Compound, Space group, Case, Functional, Remark, Calculated band-gap energy [eV], measured
α-CdIn2Se4, -, "+2.25% shear, axes [110] and [001]", DFT (LDA), -, 0.79, unstrained CdIn2Se4 (P-42m): band gap = 1.55 eV (photocurrent spectral response in a photoelectrochemical cell)
ZnGeO2, P4mm, -, PBE0@PBE, -, 3.06, -
rock-salt ZnO, Fm-3m, -, DFT-PBEsol, -, 0.85, "ZnO (wurtzite, P63mc): band gap = 3.35 eV (300 K, direct)"
GeSi2N4, "Cc, no. 9", +0.5% uniaxial strain parallel to [010], HSE06@PBE, -, 4.67, -
ZnGeN2, "P21/c, no. 14", -, DFT-PBE, -, 1.46, "ZnGeN2 (orthorhombic, Pna21): band gap = 3.3 eV (direct)"
Na5NiSC2, P4/mmm, on the lattice of Na5NiSO2, DFT (LDA), -, 0.00, -
GeMo2SnTe6, "R3, no. 146", -, PBE+D2, -, 0.00, -
LaYPt4Si4, "Cmmm, no. 65", +0.5% uniaxial strain parallel to [100], optB88-vdW, -, 0.00, -
CuInPI, I212121, +4.5% shear strain between [010] and [001], hybrid DFT (HSE06), "doubtful: the step to a band edge, which was taken from another method's bands, may not hold here", 1.01, -
Ta2Se8I, "I422, no. 97", biaxially strained by -1.6% in the (001) plane, PW91, -, 0.00, "unstrained Ta2Se8I (I422): optical gap = 0.25 eV (charge density wave state, full gap 2Delta, optical conductivity)"
CaSnO2, "P4mm, no. 99", -, DFT-PBE, -, 1.39, -
Cs3Sr, "Pm-3m, no. 221", -, DFT (LDA), -, 0.00, -